Al5As2Sb3 (#166), (11-20) biaxial strain, ε = -3% / DFT-PBEsol (remark: doubtful) / E_strain 13.63 meV atom⁻¹
BiBa2O6 (#225) / DFT-PBEsol / E_form -1.28 eV per atom
IrRu3GeSi3 (#146) / r2SCAN+rVV10 / E_form -0.53 eV per atom
ScInAl2N4 (P2/m), -1% biaxial strain in the (001) plane / MACE-MPA-0 (machine-learned potential) / E_strain 3.282 meV atom⁻¹ / half-trace of the in-plane stress tensor (compression negative) -5.163 GPa
Sn2Cu2Ni (#187), with the lattice vectors of PdCu2Sn2 / HSE12s / DOS within ~0.2 eV of EF 0.246 states/eV per atom
Zn2Cd2MgTe5 (#160) / DFT-HSE06 / calculated bandgap 1.69 eV
MgTe (#160) / B3LYP / calculated bandgap 3.72 eV [expt.: MgTe (zincblende, F-43m): band gap 3.4 eV (direct, low temperature)]
Cd2ZnRh6Ba3 (#12) / DFT-PBEsol (remark: doubtful: it relaxed to a cell whose proportions differ from the given one's by over 8%) / DOS within ~0.4 eV of EF 0.760 states/eV per atom / Hill shear modulus 29.07 GPa / VRH-averaged elastic modulus E 77.21 GPa / highest zone-center phonon frequency of the computed cell 228.7 cm^-1 / E_mix (ref. BaRh2Zn and BaRh2Cd, both R-3m) 5.634 meV atom⁻¹ / Poisson's ratio (Voigt–Reuss–Hill average) 0.328
tetragonal perovskite TiBaO3, (110) biaxial strain, ε = -0.8% / DFT-PBEsol / volume per atom 12.5 Å3/atom [expt.: unstrained TiBaO3 (P4mm): volume 12.86 Å³/atom (diffraction)]
β-HgCu2I4 (#121) / DFT-HSE06 (remark: without LO-TO splitting) / highest optical phonon frequency at Γ 126 cm^-1
Al4P2BiSb (#115) / DFT-r2SCAN (remark: doubtful) / hole conductivity effective mass (directional harmonic mean) 0.230 mₑ
CoAuNa2O4 (#8), ε_biax = +1.5% in the (100) plane, all other strains zero / DFT-HSE06 / net spin moment 0.00 μB per atom
Sc2CoPt3Ag2 (Fmmm) / DFT (LDA) / net spin moment 0.07 μB per atom
MgF2 (Pa-3), at 2 GPa / DFT-PBEsol / volume per atom 9.9 Å3/atom [expt.: MgF2 (P42/mnm) at ambient pressure: volume 10.73 Å³/atom (diffraction)]
As4Te4SeS (#10) / rVV10 / bulk modulus B 38 GPa
ZnCuPdSc (#216) / DFT-PBEsol / E_form -0.50 eV per atom
AgZn3InTe5 (P1) / DFT (LDA) / calculated bandgap 0.60 eV
Bi4O7 (#2) / r2SCAN+D3(BJ) / ⟨ε∞⟩ 6.094 / n_avg (long-wavelength limit, mean over directions) 2.469
TiHf5S6 (#189) / DFT (LDA) / DOS within ~0.4 eV of EF 0.160 states/eV per atom
GaAl3P3Sb (Cm), at 2 GPa / GFN1-xTB (tight binding) / min. optical phonon freq. at Γ (imag. as negative) 22.21 cm^-1
Ga3CuP2Te2 (#115) / DFT-PBEsol (remark: doubtful: the gap is so narrow that the bands may be inverted) / electron band mass 0.08 mₑ
NiIrNa2 (#160) / r2SCAN+D3(BJ) / volumetric mass density 6.857 g cm⁻³ / mean nearest-neighbour (NN) spacing 2.581 Å / a-axis lattice constant 4.098 Å / lattice constant c 14.83 Å / mean Na-site bond distance (CN = 6) 2.861 Å
ZnMnNiY (#160) / vdW-DF-C09 / volume per atom 17.0 Å3/atom
ErMg3 (#225) / DFT-HSE06 / net spin moment 0.78 μB per atom
AlCuBr4 (#82) / DFT-HSE06 / electron band mass 0.35 mₑ
PtPd3Si8 (#221) / SevenNet-0 (machine-learned potential) / Hill shear modulus 19.48 GPa / VRH-averaged elastic modulus E 55.46 GPa / elastic stiffness constant C11 159.0 GPa / elastic stiffness constant C12 102.0 GPa / elastic stiffness constant C44 15.04 GPa / Poisson's ratio (Voigt–Reuss–Hill average) 0.424
CaRhAg (Imma) / rev-vdW-DF2 (remark: doubtful: it includes the strain energy of another functional's geometry) / E_form -0.32 eV per atom
AlGa2Zr (#123) / PET-MAD-S 1.6 (machine-learned potential) / Hill shear modulus 37.71 GPa / VRH-averaged elastic modulus E 97.38 GPa / elastic stiffness constant C11 107.8 GPa / elastic stiffness constant C12 61.54 GPa / elastic stiffness constant C13 62.32 GPa / elastic stiffness constant C33 111.5 GPa
MgBe3SeTe3 (#160), -0.8% uniaxial deformation along [0001] / DFT-r2SCAN / E_strain 0.547 meV atom⁻¹ / longitudinal stress in uniaxial tension (+) or compression (−) -0.924 GPa
GaKGe (#194) / PET-MAD-S 1.6+D3(BJ) (machine-learned potential) / min. optical phonon freq. at Γ (imag. as negative) 45.23 cm^-1
Al2CaSi2 (#194) / DFT (LDA) / volume per atom 20.1 Å3/atom [expt.: Al2CaSi2 (P-3m1): volume 21.11 Å³/atom (diffraction)]
HfTiS4 (P-3m1), +2.4% biaxial strain in the (0001) plane / PET-MAD-S 1.6+D3(BJ) (machine-learned potential) / volume per atom 21.5 Å3/atom